[HSE06@PBE] MoTe2, sheet, +1.6% uniaxial strain in its plane, at right angles to a shortest lattice vector: theoretical bandgap energy = 1.7 eV
[LDA] Mg3PAs in Pmm2, +1.5% biaxial strain in the (010) plane: theoretical bandgap energy = 1.2 eV
[GGA-PBE] GeBi2Se2Te2, two-dimensional crystal: theoretical bandgap energy = 0.6 eV
[HSEsol] strontium scandium niobium oxide (Sr2ScNbO6) in Amm2, +3% biaxial strain in the (010) plane, other dimensions held (remark: doubtful: the step to a band edge, which was taken from another method's bands, may not hold here): theoretical bandgap energy = 3.3 eV
[HSE06@PBE] indium gallium nitride (InGaN2) in P3m1, +1.5% uniaxial strain along [1-100], other dimensions held: theoretical bandgap energy = 1.3 eV [measured: In0.5Ga0.5N (alloy, wurtzite, P63mc): band gap 1.75 eV (film, 295 K, optical absorption)]
[LDA] nickel germanide (Ni2Ge) in P63/mmc, at 15 GPa: theoretical bandgap energy = 0.0 eV
[r²SCAN+rVV10] strontium calcium zirconium oxide (SrCaZr2O6) in P4mm: theoretical bandgap energy = 3.8 eV
[HSE06@PBE] CdS in P63mc, -1.5% uniaxial strain along [0001]: theoretical bandgap energy = 2.0 eV [measured: unstrained CdS (zincblende, F-43m): band gap 2.4 eV (300 K, direct)]
[WC] rutile MgF2 in P42/mnm, +1.6% biaxial strain in the (001) plane, other dimensions held: theoretical bandgap energy = 6.6 eV [measured: unstrained MgF2 (P42/mnm): optical gap 11.8 eV (single crystal)]
[HSE06@PBE] potassium tantalum niobium oxide (K3TaNb2O9) in Cmmm, +1% uniaxial strain along [010]: theoretical bandgap energy = 3.5 eV
[GGA-PBE] Zr3Nb2C5 in I4/mmm, at 5 GPa: theoretical bandgap energy = 0.0 eV
[GGA-PBEsol] iron zinc telluride (FeZnTe2) in P-4m2: theoretical bandgap energy = 0.0 eV